Q: What does r²SCAN give for Ag$_2$CuSbSe$_4$ (space group I$\bar{4}$)?
A: The volume per atom is 25.8 A^3/atom.

Q: What does HSE give for AsNbO4 (space group Cmc21)?
A: The volume per atom is 13.1 A^3/atom.

Q: What does CAM-B3LYP give for Cs$_2$Na$_3$LiP$_2$ (space group Pm)?
A: The volume per atom is 30.4 A^3/atom.

Task: estimate the SOGGA result for Al5P3NSb (space group R3m).
Answer: volume per atom 19.6 A^3/atom

Task: estimate the GGA-PBEsol result for ScInN$_2$ (space group C2/m).
Answer: volume per atom 11.8 A^3/atom

Task: estimate the GGA-PBEsol result for Sc$_2$Pd$_2$PBiO$_2$ (space group P4mm).
Answer: volume per atom 16.6 A^3/atom

Q: What does r²SCAN give for MgHfCuZn (space group F$\bar{4}$3m)?
A: The volume per atom is 16.3 A^3/atom.

Q: What does SG4 give for CsNaPH (space group P3m1) (P = 3 GPa)?
A: The volume per atom is 22.7 A^3/atom.

Task: estimate the PET-OMAD-S (machine-learned potential) result for TaPO5 (space group P4/nmm) (at 20 GPa).
Answer: volume per atom 10.7 A^3/atom
When TaPO5 (P21/c) at ambient pressure is measured, the volume is 14.08 Å³/atom (diffraction).

Task: estimate the DFT-LDA result for Tl$_2$HSBr (space group P2$_1$/m).
Answer: volume per atom 24.1 A^3/atom

Task: estimate the r²SCAN result for BaRh2Cu (space group R-3m).
Answer: volume per atom 22.7 A^3/atom

Task: estimate the GGA-PBEsol result for Rh4Ni (space group C2/m).
Answer: volume per atom 13.0 A^3/atom

Q: What does PET-OMAD-S (machine-learned potential) give for Cd$_3$ZnS$_2$Te$_2$ (space group R3m)?
A: The volume per atom is 27.7 A^3/atom.

Task: estimate the PET-OMat-S+D3(BJ) (machine-learned potential) result for PbF$_4$ (space group I4/mmm).
Answer: volume per atom 15.4 A^3/atom
Experimentally, it has a volume of 14.48 Å³/atom (diffraction).

Task: estimate the HISS result for W$_7$Ag (space group C2/m).
Answer: volume per atom 15.9 A^3/atom

Task: estimate the OFR2 result for Nb$_2$Si$_3$C$_5$ (space group R3m).
Answer: volume per atom 11.9 A^3/atom

Q: What does GGA-PBEsol give for SmBi2O4Br (space group P4/mmm)?
A: The volume per atom is 17.3 A^3/atom.
In experiments on it, the volume is 17.56 Å³/atom (diffraction).

Q: What does r²SCAN give for MoWGe2Si2 (space group Cmmm)?
A: The volume per atom is 14.2 A^3/atom.

Q: What does PET-MAD-S 1.6 (machine-learned potential) give for TaPt$_2$ (space group Immm)?
A: The volume per atom is 15.8 A^3/atom.
Experimentally, TaPt2 (Cmcm) has a volume of 15.90 Å³/atom (diffraction).

Q: What does GAM give for Nb4Mo3Pt (space group Pmmm) (+1.5% biaxial strain in the (001) plane)?
A: The volume per atom is 17.1 A^3/atom.

Q: What does r²SCAN give for BeCd$_3$Se$_2$Te$_2$ (space group Fmm2)?
A: The volume per atom is 28.4 A^3/atom.

Task: estimate the rVV10 result for Sn$_2$Se$_3$ (space group C2/m).
Answer: volume per atom 27.2 A^3/atom

Q: What does HSE give for Hf5Cd (space group P4/mmm) (+1% uniaxial strain along [100])?
A: The volume per atom is 22.6 A^3/atom.

Task: estimate the PET-MAD-S 1.6 (machine-learned potential) result for CuRhO$_2$ (space group P6$_3$/mmc).
Answer: volume per atom 11.7 A^3/atom
Measurements on CuRhO2 (R-3m) find a volume of 11.71 Å³/atom (diffraction).